Calculated properties

| compound | symmetry | system | expt. | theory | remark | result |
|---|---|---|---|---|---|---|
| Ni$_{2}$Ag$_{2}$Cu$_{2}$Al$_{9}$ | P3m1, #156 | - | - | DFT (PBEsol) | - | density of states within about 0.4 eV of the Fermi level 0.238 states/eV per atom |
| (10$\bar{1}$0) La$_{2}$Fe$_{3}$ surface | P$\bar{3}$m1, #164 | t$_{film}$ = 10.5 Å | - | DFT (r2SCAN) | - | net magnetic moment 1.05 μB per atom |
| NiCuSn$_{2}$ | Pmma, #51 | Li at the Ni position, 1/8 substitution | - | r2SCAN+rVV10 | - | substitution energy 0.15 eV |
| NaH4O2I | P-1 | Se substituting for I, 1 in 6 | - | DD-RSH-CAM | - | computed gap between filled and empty levels 4.061 eV; net spin moment of the cell 1 μB; largest spin moment on one atom 0.543 μB |
| Sc$_{2}$TiRh$_{5}$B$_{2}$ | P4/mbm, #127 | Hf at the Sc position, 1/8 substitution | - | DFT (r2SCAN) | - | lattice constant a 9.255 Å; lattice constant c 3.132 Å; mean distance from the doped site to its 17 nearest neighbours 2.940 Å; change in volume per atom 0.209 % |
| CaAg$_{2}$S$_{2}$ | P$\bar{3}$m1, #164 | - | - | optB88-vdW | - | computed widest gap near the Fermi level 0.953 eV; computed gap between filled and empty levels 0.953 eV |
| ScZr2Au6 | C2/m | (010) surface, 7.7 Å film | - | DFT (PBEsol) | - | surface energy 1.12 J/m² |
| LaScFe$_{2}$O$_{6}$ | R3, #146 | neutral vacancy on the La sublattice, 40-atom cell, μ$_{i}$ = μ$_{i}$(pure element) | - | DFT (PBEsol) | doubtful | formation energy 7.46 eV |
| (010) La$_{6}$GeTe$_{5}$ surface | C2/m, #12 | t$_{film}$ = 6.7 Å | - | MACE-MPA-0 (machine-learned potential) | - | surface energy 0.57 J/m² |
| CuAl3 | R-3m | Hg substituting for Al (site 1 of 4), 1 in 24 | - | r2SCAN+SOC | - | density of states within about 0.4 eV of the Fermi level 0.346 states/eV per atom |
| zinc metasilicate | Ibam, #72 | Co at the Si position, 1/8 substitution | - | DFT (PBEsol) | - | lattice constant a 9.375 Å; lattice constant b 10.94 Å; lattice constant c 5.514 Å; mean distance from the doped site to its 4 nearest neighbours 1.780 Å; change in volume per atom 0.937 % |
| O1-nickel(IV) oxide | - | Pd at the Ni position, 1/18 substitution | - | r2SCANh | - | computed widest gap near the Fermi level 2.179 eV; computed gap between filled and empty levels 2.179 eV |
| CrRh | P4/mmm, #123 | - | - | hybrid DFT (HSE06) | doubtful: it includes the strain energy of another functional's geometry | formation energy 0.52 eV per atom |
| VWAsP | Pmn2$_{1}$, #31 | - | - | DFT (PBEsol) | without LO-TO splitting | highest zone-center phonon frequency 448 cm⁻¹ |
| Mg9La16Y2 | Cm | far pair | - | DFT (PBEsol) | - | density of states within about 0.4 eV of the Fermi level 1.188 states/eV per atom; interaction energy of the pair (negative for attraction) -0.021 eV |
| Fe4CoNi15 | P4/mmm | Al substituting for Fe (site 1 of 2), 25% Al | - | DFT-LDA | - | density of states within about 0.4 eV of the Fermi level 1.076 states/eV per atom; spin polarisation near the Fermi level -53.82 %; net spin moment of the cell 17.94 μB; largest spin moment on one atom 2.757 μB |
| Mg3Zn4S2Se5 | R3m | neutral Zn vacancy (site 3 of 4), 42-atom cell, from the pure elements | - | DFT (r2SCAN) | - | formation energy 4.06 eV |
| CuZn3Ga | Cmcm | (010) surface, 17.2 Å film | - | DFT-LDA | doubtful: it includes the strain energy of another functional's geometry | surface energy 1.59 J/m² |
| Li$_{2}$CaHfF$_{8}$ | I$\bar{4}$, #82 | Se at the F position (next to 1 Hf and 1 Li), 1/32 substitution | - | MS-PBEl | doubtful: it includes the strain energy of another functional's geometry | substitution energy 6.65 eV |
| ZrCrGe | P31m | neutral Zr vacancy, 27-atom cell, from the pure elements | - | rev-vdW-DF2 | doubtful: it includes the strain energy of another functional's geometry | formation energy 4.22 eV |
| Hf$_{2}$SnGeO$_{8}$ | I$\bar{4}$m2, #119 | - | - | mBEEF | - | hole mass (harmonic mean over directions) 1.602 m_e |
| ZrIrP | Pnma, #62 | - | - | DFT (PBEsol) | - | formation energy -1.26 eV per atom |
| BaBi2O6 | Fddd | (010) surface, 4.0 Å film | bulk BaBi2O6 (P-31m): optical gap = 1.93 eV (diffuse reflectance) | DFT (PBEsol) | - | computed band gap 1.44 eV |
| Ag$_{2}$InGaTe$_{4}$ | I$\bar{4}$2m, #121 | neutral vacancy on the Te sublattice, simulation box of 32 atoms | AgGa0.5In0.5Te2 (alloy, I-42d): band gap = 1.12 eV (film, 295 K, optical absorption edge) | HSE12 | - | computed widest gap near the Fermi level 1.211 eV; computed gap between filled and empty levels 1.211 eV |
| (010) Ga$_{3}$AlN$_{2}$As$_{2}$ surface | Cm, #8 | t$_{film}$ = 8.9 Å | - | MS0 | - | computed band gap 0.47 eV |
| SrAu$_{4}$ZnIn | I$\bar{4}$m2, #119 | neutral O interstitial, 28-atom cell, μ$_{i}$ = μ$_{i}$(pure element) | - | MACE-MPA-0 (machine-learned potential) | - | formation energy -1.25 eV |
| Zr$_{3}$O$_{2}$ | R$\bar{3}$c, #167 | - | - | hybrid DFT (HSE06) | - | density of states within about 0.2 eV of the Fermi level 0.133 states/eV per atom |
| Mg4CdZnSe6 | P2/m | neutral Cd vacancy, 48-atom cell, from the pure elements | - | r2SCAN+D3(BJ)+SOC | doubtful: it includes the strain energy of another functional's geometry | formation energy 3.04 eV |
| TiNi$_{2}$Te$_{3}$ | P2$_{1}$/m, #11 | Nb at the Ti position, 1/4 substitution | - | hybrid DFT (HSE06) | - | density of states within about 0.4 eV of the Fermi level 0.495 states/eV per atom |
| Fe5Ge3 | C2/c | Mo substituting for Fe (site 1 of 3), 1 in 20 | - | DFT (r2SCAN) | - | substitution energy 0.43 eV |
| LaYbH2O4 | Pm | - | - | DFT (r2SCAN) | doubtful | hole mass (harmonic mean over directions) 2.057 m_e |
| monoclinic wolframite scandium orthoniobate | - | Y at the Nb position, 1/4 substitution | undoped ScNbO4 (monoclinic wolframite-type, P2/c): band gap = 4.8 eV (powder, UV-vis diffuse reflectance) | revTPSS | - | computed widest gap near the Fermi level 3.364 eV; computed gap between filled and empty levels 0.000 eV |